Computed values

DFT-r2SCAN run on cubic VMn2Al in Fm-3m (remark: doubtful) finished: electronic density of states near the Fermi level (within about 0.4 eV) = 0.432 states/eV per atom, spin polarisation in the vicinity of the Fermi level = 14.92 %, largest on-site spin moment = 3.326 Bohr magnetons; vs measured: ordered moment = 1.5 μB (L21, for Mn, 298 K, neutron powder diffraction)
DFT-PBEsol run on cubic LiSrIn3P4 in P-43m, Cd substituting for In, 16.7% Cd finished: largest on-site spin moment = 0.083 Bohr magnetons
GLLB-SC run on trigonal MoSeTe in P-3m1, atomically thin sheet, 1 layer finished: hole conductivity effective mass (directional harmonic mean) = 0.816 m₀
DFT-PBE run on orthorhombic GaAlPN in I212121 finished: density ρ = 3.834 g cm⁻³, average nearest-neighbor distance = 2.063 Å, lattice parameter a = 4.995 Å, b-axis length = 5.039 Å, lattice parameter c = 9.752 Å, average nearest-neighbor distance around P (CN = 4) = 2.350 Å
PBEsol+D3(BJ) run on rhombohedral SnSb2Se2Te2 in R3m, atomically thin sheet, 1 layer (remark: doubtful) finished: electron affinity (EA) = 4.6 eV
DFT-PBE run on monoclinic InGaAl2N4 in Pm finished: one-third of the trace of the high-frequency dielectric tensor = 5.695, n_avg (long-wavelength limit, mean over directions) = 2.386
DFT-PBE run on Ga4P3As in R-3m, neutral Ga vacancy (next to 1 Ga and 3 P), 32-atom cell finished: average outward relaxation of the first-neighbor shell around the defect = 0.069 Å, largest atomic shift in the host crystal = 0.614 Å
vdW-DF2 run on monoclinic W2MoS3Se3 in Cm finished: theoretical minimum direct band gap = 1.482 eV
DFT-PBEsol run on hexagonal MnCoGe, (11-20) surface, 8.2 Å film finished: electron work function = 4.5 eV
DFT-PBEsol run on trigonal InAs in P3m1, neutral H at an interstitial site, under +2% of biaxial strain in the (0001) plane, 36-atom cell finished: largest atomic shift in the host crystal = 0.521 Å
PBE+D3(BJ) run on rhombohedral MgZnO2 in R3m, (11-20) surface, 8.1 Å film finished: theoretical minimum direct band gap = 2.040 eV; vs measured: MgZnO2 (alloy, P63mc): band gap = 4.5 eV (film)
DFT-r2SCAN run on AgCu2Sn in Cmcm finished: mean atomic volume = 16 Å^3/atom
WC run on MgPb, thin film exposing the (100) face, about 11 Å thick (on the ordered crystal's own axes) finished: electron work function = 3.5 eV
PET-OMat-S+D3(BJ) (machine-learned potential) run on orthorhombic K3Na2Cl5 in Immm finished: heat of formation = -2.1 eV per atom
DFT-PBE run on ZnSiO3 ilmenite finished: GH = 59.23 GPa, Young's modulus (Voigt–Reuss–Hill average) = 160.2 GPa, stiffness matrix element C11 = 400.0 GPa, stiffness matrix element C12 = 146.6 GPa, stiffness matrix element C13 = 77.41 GPa, stiffness matrix element C33 = 274.7 GPa
EAM (force field) run on trigonal CoNiCu in P3m1 (remark: without LO-TO splitting) finished: maximum zone-center phonon frequency (no LO-TO splitting) = 271 cm⁻¹